[r²SCAN0] half-Heusler BiPdEr: formation energy = -1.24 eV per atom
[r²SCAN+U+rVV10] Mo2SbO8 (C2/m): formation energy = -1.70 eV per atom
[r²SCAN+rVV10] AuBa6P2I3 (C2/m): formation energy = -1.50 eV per atom
[vdW-DF-cx] osmium diantimonide (Pnnm): formation energy = 0.01 eV per atom [measured: formation enthalpy = -22.2 kJ/mol, or -0.0767 eV/atom (powder, high-temperature direct synthesis calorimetry)]
[r²SCAN+U] CoNiAg2F7 (Imma): formation energy = -1.86 eV per atom
[MS2] Sn4As3 (R-3m): formation energy = -0.07 eV per atom
[r²SCAN+U] MgNi2O4 (C2/m): formation energy = -1.56 eV per atom
[r²SCAN+rVV10] Ba2MgAu (R3m): formation energy = -0.39 eV per atom
[PBE0] CrB-type PtZr: formation energy = -1.26 eV per atom [measured: formation enthalpy = -190 kJ/mol]
[r²SCAN+U] CoAgLiF6 (C2/c): formation energy = -2.11 eV per atom
[r2SCAN] PtRu5V6 (Immm): formation energy = -0.30 eV per atom
[r²SCAN0] delafossite cuprous ferrite (R-3m): formation energy = -1.52 eV per atom [measured: formation enthalpy = -512.9 kJ/mol (298 K)]
[r²SCAN0] B19 PtTi: formation energy = -1.09 eV per atom
[r2SCAN] SmTl (Pm-3m): formation energy = -0.49 eV per atom
[r²SCAN0] full-Heusler VRu2Ge: formation energy = -0.82 eV per atom
[r²SCAN+rVV10] BiNaKCl6 (P312): formation energy = -1.51 eV per atom